PBEsol predicts that Co4NiAl5 (P4/m) (remark: doubtful) has a volume of 11 Å³/atom.
r2SCAN predicts that ZrOS (F-43m) has a lattice constant a of 5.758 Å, a density of 4.847 g/cm³ and a mean distance to the nearest neighbour of 2.493 Å. Experiment gives ZrOS (cubic, P213) a density of 4.87 g/cm³.
LDA predicts that CuPt-ordered In0.5Ga0.5Sb (biaxial ε_∥ = -2%, (0001) plane) has an energy relative to the unstrained cell of 8.369 meV/atom and a mean in-plane stress, positive in tension of -2.255 GPa.
PBEsol predicts that In2Ga4P5As (Cm, no. 8) (uniaxial strain ∥ [100]: -1.2%) has a computed smallest direct gap of 0.602 eV.
rSCAN predicts that chromium sulfide bromide (CrSBr) (Pmmn, no. 59) (uniaxial strain ∥ [001]: +1.6%) has a largest spin moment on one atom of 2.876 μB. As measured, CrSBr (Pmmn) has an ordered moment of 3.09 μB (for Cr, at 1.8 K, by neutron diffraction, on a powder).
PW91 gives HfTiGe2Si2 (F222) (remark: doubtful: it includes the strain energy of another functional's geometry) a formation energy of -0.4 eV/atom.
Tersoff (force field) gives ordered Ge0.75Si0.25 (P-6m2, no. 187) (uniaxial strain ∥ [0001]: -1.5%) a volume of 22 Å³/atom.
PBE predicts that a sheet of MoReSe4 has a density of states within about 0.2 eV of the Fermi level of 0.421 states/eV per atom.
PBEsol predicts that FeAsCl (Pmn21, no. 31) has a density of 5.862 g/cm³, a mean distance to the nearest neighbour of 2.250 Å, a lattice constant a of 3.389 Å, a lattice constant b of 5.721 Å, a lattice constant c of 4.856 Å and a mean distance from the As site to its 3 nearest neighbours of 2.251 Å.
SevenNet-0+D3(BJ) (machine-learned potential) gives Sc3InO6 (Pc, no. 7) a shear modulus (Hill average) of 75.46 GPa, a Young's modulus (Hill average) of 197.5 GPa, a Poisson's ratio (Hill average) of 0.309, a longitudinal speed of sound in a polycrystal of 7.433 km/s, a transverse speed of sound in a polycrystal of 3.910 km/s and an elastic Debye temperature of 574.5 K.
non-SCC DFTB+LJ (tight binding) gives 3R-molybdenum disulfide (uniaxial strain ∥ [11-20]: +0.8%) (remark: doubtful) an electron effective mass of 0.88 m_e. As measured, MoS2 (P63/mmc) has an electron mass of 0.85 m_e (approximate, electron-doped surface layer, density of order 1e13 cm-2, ARPES).
PET-OMat-S (machine-learned potential) gives FeNi3B4 (Pm, no. 6) a formation energy of -0.3 eV/atom.
r2SCAN gives AuCuSn2 (Pnnm, no. 58) (uniaxial strain ∥ [010]: +2%) a longest distance from Cu to its first shell of neighbours of 2.887 Å.
PBE gives Al2GaP2As (P3m1) (+3% biaxial strain in the (10-10) plane, other dimensions held) a hole mass (harmonic mean over directions) of 0.180 m_e, an energy relative to the unstrained cell of 20.81 meV/atom and a mean in-plane stress, positive in tension of 4.857 GPa.
HSE06@PBE predicts that alumina (Al2O3) (R3m, no. 160) (7.5 GPa) has a computed smallest direct gap of 6.254 eV. Measurements on Al2O3 (α, R-3c) at ambient pressure find a band gap of 8.8 eV (300 K).
revTPSS gives Mo2NbN3 (P-6, no. 174) (uniaxial strain ∥ [0001]: -0.75%) a density of states within about 0.2 eV of the Fermi level of 0.800 states/eV per atom.